First-principles data

[r2SCAN+rVV10] kesterite copper zinc germanium sulfide, (100) biaxial strain, ε = +3%: mean atomic volume = 19 A^3/atom
[DFT-PBEsol] Ba1 Cu2 O2 in I4_1/amd: mean atomic volume = 16 A^3/atom [observed: volume 16.48 Å³/atom (diffraction)]
[DFT-PBEsol] CuBC4N4 (copper(I) tetracyanoborate) in P-43m, (001) biaxial strain, ε = -0.8%: mean atomic volume = 15 A^3/atom
[DFT (r2SCAN)] Ge4 Ir1 Ni1 in P4/mmm: mean atomic volume = 16 A^3/atom
[WC] Ca1 Cu1 O2 in P4/mmm, (110) biaxial strain, ε = -1.6%: mean atomic volume = 11 A^3/atom
[MACE-MPA-0 (machine-learned potential)] Ag1 Na1 Se1 in Cmme (remark: doubtful: it relaxed to a cell whose proportions differ from the given one's by over 8%): mean atomic volume = 28 A^3/atom
[MS-B86bl] SrPt4Ag in F-43m: mean atomic volume = 18 A^3/atom
[hybrid DFT (HSE06)] Ti3Cu4Sn2 in P-62m: mean atomic volume = 16 A^3/atom